{"compound": "monoclinic La4AgAuCu2Se8", "space_group": "P2", "system": "uniaxial [010] strain of -1.5%", "method": "PET-OMat-S (machine-learned potential)", "atomic volume [Å^3/atom]": 24.8}
{"compound": "Ba4ScSbTa2O12", "space_group": "P4/mmm", "system": "+1% uniaxial strain along [110]", "method": "GGA-PBEsol", "atomic volume [Å^3/atom]": 14.3}
{"compound": "NbMoSe4", "space_group": "Cm", "system": "+0.75% uniaxial strain along [100]", "method": "r2SCAN+D3(BJ)", "atomic volume [Å^3/atom]": 21.1}
{"compound": "Ge2ZrTiO6", "space_group": "I4mm", "method": "r²SCAN", "atomic volume [Å^3/atom]": 13.5}
{"compound": "rutile VO2", "space_group": "P42/mnm", "system": "moments aligned ferromagnetically", "method": "GGA-PBE", "atomic volume [Å^3/atom]": 10.0, "experiment": "VO2 (P42/mnm): volume = 9.77 Å³/atom (diffraction)"}
{"compound": "rhombohedral LaRu2BiO6", "space_group": "R32", "method": "GGA-PBEsol", "atomic volume [Å^3/atom]": 12.0}
{"compound": "rhombohedral TiSn3S7Te", "space_group": "R3m", "system": "+0.75% isotropic strain within the (0001) plane", "method": "GGA-PBE", "atomic volume [Å^3/atom]": 25.1}
{"compound": "eta-Cu2In", "space_group": "P63/mmc", "system": "at 5 GPa", "method": "GGA-PBEsol", "atomic volume [Å^3/atom]": 14.1}